Calculated properties

Calculations on VNi5 (F-43m, cubic) with SOGGA yield a N(E) within ~0.2 eV of EF of 0.820 states/eV per atom.
With PBEsol, we obtain for RbClF (I4/mmm, tetragonal) a heat of formation of -1.87 eV per atom.
Calculations on GaBiSe2Te (P3m1, trigonal) (+0.8% biaxial strain in the (0001) plane) with PBEsol+D3(BJ) yield a N(E) within ~0.2 eV of EF of 0.079 states/eV per atom.
Calculations on RhPtCuAl3 (Pmm2, orthorhombic) (on the lattice of NiPtCuAl3) with LAK yield a N(E) within ~0.2 eV of EF of 0.476 states/eV per atom.
With PET-OMat-S (machine-learned potential), we obtain for ReFe6Ge6 (P6/mmm) a Voigt–Reuss–Hill shear modulus of 69.25 GPa, a polycrystalline Young's modulus (Hill) of 173.9 GPa, a stiffness matrix element C11 of 223.6 GPa, a stiffness matrix element C12 of 113.9 GPa, a stiffness matrix element C13 of 39.06 GPa and a stiffness matrix element C33 of 240.5 GPa.
Calculations on Heusler MnCo2Si (Fm-3m) (-1% biaxial strain in the (111) plane) with PBEsol yield a N(E) within ~0.2 eV of EF of 0.300 states/eV per atom, a Fermi-surface average of vF of 5.186 10⁵ m/s, a spin polarization near EF of 96.11 %, a maximum atom-resolved spin moment of 2.921 μ_B, a strain energy per atom of 3.554 meV per atom and a mean biaxial stress (tension positive) of -5.331 GPa. Measurements on unstrained MnCo2Si (Heusler, Fm-3m) find an ordered moment of 3.57 μB (for Mn).
With PBEsol+SOC, we obtain for Co3Sn4 (R-3m, rhombohedral) a theoretical VBM–CBM gap of 0.00 eV.
With PBEsol, we obtain for Ru2CoPt4Ti (P4/mmm, tetragonal) (remark: not the ground state) a stiffness matrix element C13 of 194.1 GPa, a stiffness matrix element C33 of 426.1 GPa, a stiffness matrix element C44 of 183.3 GPa, a maximum atom-resolved spin moment of 1.807 μ_B, a polycrystalline Poisson's ratio ν (Hill average) of 0.269 and a longitudinal sound velocity vl (polycrystalline) of 5.428 km s⁻¹.
Calculations on Rb2MoOCl5 (I4mm, tetragonal) (-1% biaxial strain in the (110) plane) with mBJ yield a maximum atom-resolved spin moment of 0.943 μ_B.
Calculations on LaSnO (P4/nmm, tetragonal) with MACE-MPA-0 (machine-learned potential) yield a Voigt–Reuss–Hill shear modulus of 19.47 GPa, a polycrystalline Young's modulus (Hill) of 53.04 GPa, a stiffness matrix element C11 of 109.2 GPa, a stiffness matrix element C12 of 43.96 GPa, a stiffness matrix element C13 of 42.89 GPa and a stiffness matrix element C33 of 100.6 GPa.
Calculations on BaAg2Pd (Cmcm, orthorhombic) with r2SCAN yield a heat of formation of -0.32 eV per atom.
Calculations on ordered Zr0.5Ti2.5S4 (Cmmm, orthorhombic) with MACE-MPA-0 (machine-learned potential) (remark: without LO-TO splitting) yield a highest phonon wavenumber at q = 0 (without LO–TO splitting) of 341 cm^-1.
With r2SCAN, we obtain for LuAgP2 (P4/nmm, tetragonal) (on the lattice of LuCuP2) a N(E) within ~0.2 eV of EF of 0.273 states/eV per atom.
With HSEsol, we obtain for BaTiPb2O6 (P4mm, tetragonal) a theoretical smallest direct gap of 2.139 eV.
With HSE06, we obtain for VAu2 (Cmcm, orthorhombic) (+3.6% biaxial strain in the (010) plane) a net magnetic moment μ of 0.00 μB/atom.
With PBEsol, we obtain for δ′-Ti2N (I4_1/amd, tetragonal) (+2.4% uniaxial strain along [001]) a V/N of 12.5 Å3/atom. In the lab, unstrained Ti2N (I41/amd) shows a volume of 12.58 Å³/atom (diffraction).
With PBEsol, we obtain for VRe (Pm-3m, cubic) a N(E) within ~0.2 eV of EF of 0.482 states/eV per atom, a Fermi-surface average of vF of 5.189 10⁵ m/s and a relative energy vs. the Imma polymorph of -32.64 meV per atom.
With r2SCAN+D3(BJ), we obtain for CaZnAsI (R-3m) (+3.6% shear strain between [1-100] and [0001]) a me* of 0.15 m₀.
Calculations on NiCuAl (Imma) (at 6 GPa) with rVV10 yield a V/N of 12.4 Å3/atom.
With HSE06, we obtain for Ca2Au4GaGe3 (P-4m2) a theoretical VBM–CBM gap of 0.00 eV.
Calculations on Na2BeSnP2 (P3m1, trigonal) (on the lattice of Na2BeGeP2) with N12 yield a stiffness matrix element C33 of 79.79 GPa, a stiffness matrix element C44 of 10.90 GPa, a polycrystalline Poisson's ratio ν (Hill average) of 0.295, a longitudinal sound velocity vl (polycrystalline) of 5.276 km s⁻¹, a polycrystalline shear wave velocity of 2.842 km s⁻¹ and a Debye temperature ΘD from the average sound velocity of 354.0 K.
Calculations on Rb2CdGeSe4 (C2, monoclinic) with r2SCAN yield a ΔE relative to the I-4 ordered structure (100% unlike pairs) of 44.36 meV per atom.
Calculations on SiC2N4 (Pn-3m) with r2SCAN yield a V/N of 20.9 Å3/atom.
With vdW-DF-cx, we obtain for MgPb3TeS2Se (P1, triclinic) (at 0.5 GPa) a direction-averaged hole mass mh (harmonic mean) of 0.275 m₀.
Calculations on ordered Mg0.125Cd0.5Zn0.375Te (P3m1, trigonal) with LDA yield a theoretical smallest direct gap of 0.622 eV.
Calculations on Cu8Ga (I4/mmm, tetragonal) with PBEsol yield a N(E) within ~0.2 eV of EF of 0.325 states/eV per atom.
Calculations on ordered CdSe0.5Te0.5 (P3m1, trigonal) (+3% biaxial strain in the (11-20) plane, other dimensions held) with HSE06 yield a mean NN distance of 2.767 Å, a shortest Se–neighbor distance in the first coordination shell of 2.721 Å and a longest Se bond length in the first coordination shell of 2.783 Å.
Calculations on W3VS8 (P-6m2, hexagonal) with r2SCAN+D3(BJ) yield a heat of formation of -1.01 eV per atom.
Calculations on V2WC2 (Cmc2_1, orthorhombic) with SevenNet-l3i5 (machine-learned potential) yield a bulk modulus of 257 GPa.
With PBEsol, we obtain for NpAsS (P4/nmm, tetragonal) a N(E) within ~0.2 eV of EF of 1.766 states/eV per atom, a spin polarization near EF of 84.51 % and a maximum atom-resolved spin moment of 3.534 μ_B.
Calculations on Pd6Pt (C2/m, monoclinic) with PBEsol yield a Debye temperature ΘD from the average sound velocity of 282.7 K.
Calculations on PbGe2Si5 (Pmm2, orthorhombic) (at 2 GPa) with r2SCAN+rVV10 yield a theoretical VBM–CBM gap of 0.00 eV.